Computed values

Q: What does DFT (PBEsol) give for L12 Pt3Ti?
A: The ΔEf is -0.88 eV per atom.

Task: estimate the DFT (r2SCAN) result for tetragonal BaGa2Ir2 (I4/mmm).
Answer: ΔEf -0.58 eV per atom

Task: estimate the DFT (r2SCAN) result for Cs3MgH5 (I4/mcm).
Answer: ΔEf -0.32 eV per atom

Q: What does DFT (r2SCAN) give for tetragonal N2Ti3 (I4/mmm)?
A: The ΔEf is -1.63 eV per atom.

Q: What does DFT (r2SCAN) give for hexagonal BaPPd (P63/mmc)?
A: The ΔEf is -1.07 eV per atom.

Task: estimate the DFT (r2SCAN) result for YPt2Sn2 (P-3m1).
Answer: ΔEf -0.84 eV per atom

Q: What does r²SCAN+rVV10 give for rhombohedral KTe2Y (R-3m)?
A: The ΔEf is -1.67 eV per atom.

Q: What does DFT (r2SCAN) give for orthorhombic PRuTa (Pnma)?
A: The ΔEf is -0.84 eV per atom.

Task: estimate the DFT (r2SCAN) result for trigonal BiHg2N3Zr4 (P-3m1).
Answer: ΔEf -1.18 eV per atom

Task: estimate the r²SCAN+rVV10 result for BiSCl (P21/m).
Answer: ΔEf -0.80 eV per atom
Measurements on BiSCl (Pnma) find a formation enthalpy of -207.5 kJ/mol (powder, 298 K, decomposition pressure measurements).

Task: estimate the r²SCAN+rVV10 result for orthorhombic Cl6HoY (F222).
Answer: ΔEf -2.67 eV per atom

Task: estimate the r²SCAN+rVV10 result for monoclinic Br5In3Sn (P21/m).
Answer: ΔEf -0.75 eV per atom

Task: estimate the r²SCAN+rVV10 result for CdI2 (P21/c).
Answer: ΔEf -0.66 eV per atom
Measurements on CdI2 (hexagonal) find a formation enthalpy of -203.3 kJ/mol (298 K).

Q: What does DFT (r2SCAN) give for cubic O3PaTl (Pm-3m)?
A: The ΔEf is -2.95 eV per atom.

Q: What does DFT (r2SCAN) give for tetragonal Ir6NbTi (P4/mmm)?
A: The ΔEf is -0.74 eV per atom.

Task: estimate the DFT (r2SCAN) result for cubic LaMg4Th (F-43m).
Answer: ΔEf -0.06 eV per atom

Q: What does HSE06+D3 give for rhombohedral B2BaO6Pb (R-3)?
A: The ΔEf is -2.25 eV per atom.

Q: What does DFT (r2SCAN) give for HgPtV2O8 (C2/m)?
A: The ΔEf is -1.69 eV per atom.

Task: estimate the r²SCAN+rVV10 result for CaGa (Cmcm).
Answer: ΔEf -0.54 eV per atom

Task: estimate the rev-vdW-DF2 result for trigonal CaI2 (calcium diiodide) (P-3m1).
Answer: ΔEf -1.67 eV per atom
In experiments on it, the formation enthalpy is -128.3 kcal/mol, or -1.855 eV/atom (298 K).

Q: What does DFT (r2SCAN) give for rhombohedral C2TaTb (R-3m)?
A: The ΔEf is -0.62 eV per atom.

Q: What does DFT (r2SCAN) give for trigonal ZnTa2O6 (zinc tantalate) (P-31m)?
A: The ΔEf is -2.70 eV per atom.

Task: estimate the r²SCAN+rVV10 result for orthorhombic CaIrTh (Cmcm).
Answer: ΔEf -0.62 eV per atom

Task: estimate the r²SCAN+rVV10 result for tetragonal BiLaPd (P4/nmm).
Answer: ΔEf -0.98 eV per atom

Task: estimate the DFT (r2SCAN) result for tetragonal In2Ni (I4/mcm).
Answer: ΔEf -0.14 eV per atom

Task: estimate the DFT (r2SCAN) result for rhombohedral H8La8NaS6 (R-3m).
Answer: ΔEf -1.56 eV per atom

Task: estimate the r²SCAN+rVV10 result for triclinic I3TeTl5 (P1).
Answer: ΔEf -0.53 eV per atom

Q: What does r²SCAN+rVV10 give for cubic BaPd (Fm-3m)?
A: The ΔEf is -0.42 eV per atom.

Task: estimate the DFT (r2SCAN) result for trigonal C2NTa6 (P-31m).
Answer: ΔEf -0.80 eV per atom

Task: estimate the DFT (r2SCAN) result for D022-scandium trialuminide (no spin).
Answer: ΔEf -0.38 eV per atom
When ScAl3 (L12 ordered cubic, Pm-3m) is measured, the formation enthalpy is -0.451 eV/atom (300 K).

Q: What does r²SCAN+rVV10 give for cubic TaTc (Pm-3m)?
A: The ΔEf is -0.58 eV per atom.

Q: What does DFT (r2SCAN) give for LiLu2Pd (Fm-3m)?
A: The ΔEf is -0.44 eV per atom.